Simulation summary

formula  space group  case  method  remark  result  experiment
cubic CuBr(100)/tetragonal InGaP2(001) [zincblende (100)], fit 4  -  -  r²SCAN+rVV10 with dielectric-dependent hybrid r²SCAN band edges  not checked against measurements  valence offset (film less substrate) 0.08 eV  -
Fe5Si3 on Si(111), with segregated P  -  -  DFT (r2SCAN)  -  interface energy 1.19 J/m²  -
Rh5Sn  Cmmm  -  DFT (r2SCAN)  -  least unscreened plasma energy over polarisations 3.48 eV; lowest plasmon 21.66 eV; width of hyperbolic range 0.00 eV  -
NaPaI4  C2/m  -  r²SCAN+rVV10 shifted to the HSE06 gap  -  direct absorption at 589 nm 4.9 per μm  -
Cu2HgSiTeS3  Cm  Pm dopant on a Hg site  hybrid DFT (HSE06)  further charges may be stable; 4f levels left out  transition level above valence band (+1/-1) 1.14 eV; transition level below conduction band (+1/-1) 0.07 eV  -
Mn2FeNi  I-4m2  -  r²SCAN+SOC  -  orbital moments (spins along c, Fe) 0.053 μB; orbital moments (spins along a, Fe) 0.045 μB  -
cubic InP(100)/tetragonal MgGeAs2(001)  -  -  r²SCAN+rVV10 with dielectric-dependent hybrid r²SCAN band edges  not checked against measurements  valence offset (film less substrate) -0.16 eV  -
orthorhombic Y2W3O12  -  Y self-interstitial, growth conditions giving the lowest defect formation energy  r²SCAN with HSE06 band edges  further charges may be stable  formation energy with Fermi level at valence band top (charge +1) 1.45 eV  -
AgAu2  P-3m1  197Au Mössbauer spectrum  DFT (r2SCAN)  -  quadrupole splitting (Au) -0.27 mm/s; field gradient Vzz (Au) -2.50 ×10²¹ V/m²; field gradient's asymmetry (Au) 0.00  -
RbK2CoO4  I-42m  -  r²SCAN+SOC  -  orbital moments (spins along c, Co) 0.009 μB; orbital moments (spins along c, O) 0.006 μB; orbital moments (spins along a, Co) 0.032 μB  -
Sc2Ni3IrSi4  P-4m2  193Ir Mössbauer spectrum  DFT (r2SCAN)  -  quadrupole splitting (Ir) -0.83 mm/s; field gradient Vzz (Ir) -5.36 ×10²¹ V/m²; field gradient's asymmetry (Ir) 0.00  -
pretulite (ScPO4)  -  C dopant on an O site, growth conditions giving the lowest defect formation energy  r²SCAN with HSE06 band edges  further charges may be stable  formation energy with Fermi level at valence band top (charge +2) 0.03 eV  -
La8Bi5As  I-4  -  DFT (r2SCAN)  -  Curie Weiss temperature 216 K  -
anti-Ruddlesden-Popper Sr4Sb2O  -  -  HSE06+SOC  -  undoped conductivity over relaxation time (a, 600 K) 9.4e-06 ×10¹⁸ per Ω m s; undoped conductivity over relaxation time (c, 600 K) 2.6e-06 ×10¹⁸ per Ω m s  -
Sc2RuAu  P4/mmm  -  DFT (r2SCAN)  -  field gradient Vzz (Au) 8.72 ×10²¹ V/m²; field gradient's asymmetry (Au) 0.00; quadrupole coupling size (Au) 115 MHz; highest NQR line (Au) 57.7 MHz  -
amorphous Fe-B-P (14 at.% B and 5 at.% P, balance Fe)  -  -  DFT (r2SCAN)  a learned potential made the glass  Young's modulus 137.711 GPa  -
Gd3U2O10  Cm  -  r²SCAN+U  -  magnetisation 0.36 T  -
amorphous Fe-P-Zr-Ga (21 at.% P, 8 at.% Zr and 6 at.% Ga, balance Fe)  -  -  DFT (r2SCAN)  a learned potential made the glass; the density missed its lab check  mean coordination by solid-angle shells 11.880; mean bond length by solid-angle shells 2.617 Å  -
Mg2MnCr3S8  R-3m  -  r²SCAN+SOC  -  orbital moments (spins along c, Cr) -0.017 μB; orbital moments (spins along a, Cr) -0.017 μB  -
TiN deposited on InGaP2(001)  -  -  r²SCAN with HSE06 band edges  this method failed a lab check: a barrier's change between two contacts on one III–V crystal; this method failed a lab check: a barrier's change between two nitrides or other such compounds on Si or Ge  hole barrier 0.68 eV  -
TlV4O10  P-1  -  r²SCAN+U  -  magnetic moment 0.07 μB/atom  -
Ca2MnIr3Si4  P-4m2  -  r²SCAN+SOC  -  orbital moments (spins along c, Ca) -0.003 μB; orbital moments (spins along c, Mn) 0.042 μB; orbital moments (spins along a, Ca) 0.000 μB  -
MnAs3  Pnma  -  r²SCAN+SOC  -  magnetic anisotropy constant 0.40 MJ/m³; magnetic anisotropy energy 0.21 meV per magnetic atom; magnetic anisotropy field 2.0 T; magnetic hardness parameter 1.41; bound on the energy product 51 kJ/m³  -
La6IrBr10  P-1  -  r²SCAN+rVV10  -  electron mass (at 3° from b) 12 m_e; electron mass (at 23° from [111]) 37 m_e  -
CaCoIrAs2  I-4m2  -  DFT (r2SCAN)  -  quadrupole coupling size (Co) 7.30 MHz; highest NQR line (Co) 1.56 MHz; field gradient Vzz (Ir) 3.47 ×10²¹ V/m²; field gradient's asymmetry (Ir) 0.32; quadrupole coupling size (Ir) 68.6 MHz; highest NQR line (Ir) 34.8 MHz  -
La5RhAu2N  Cmc21  -  DFT (r2SCAN)  -  field gradient Vzz (Rh) 3.36 ×10²¹ V/m²  -
MgIrZnSi  P63mc  -  DFT (r2SCAN)  -  field gradient Vzz (Ir) -4.13 ×10²¹ V/m²; field gradient's asymmetry (Ir) 0.00  -
CuAlTeS  I2_12_12_1  -  DFT (r2SCAN)  signs depend on the cell's orientation  Pockels coefficient (r52) 0.68 pm/V; Pockels coefficient (r41) 0.49 pm/V; Pockels coefficient (r63) 0.46 pm/V  -
orthorhombic Sb2Se3  Pnma  -  revTPSS  -  lattice constant a 12.000 Å; lattice constant b 3.980 Å; lattice constant c 11.578 Å  a = 11.775, b = 3.975, c = 11.626 Å (orthorhombic, 300 K, Pnma setting, powder XRD, on the paper's own axes)
La2Rh4GeP3  P-4m2  -  DFT (r2SCAN)  -  universal anisotropy index 0.79  -
monoclinic Ni3Sn4(100) on an orthorhombic BiNbO4(100) substrate  -  -  r²SCAN+rVV10  this method failed a lab check: work of separation  work of separation 0.76 J/m²  -
cubic SiGe(110) on a tetragonal PbBrF(001) substrate  -  -  r²SCAN+rVV10  -  interface dipole -0.06 eV  -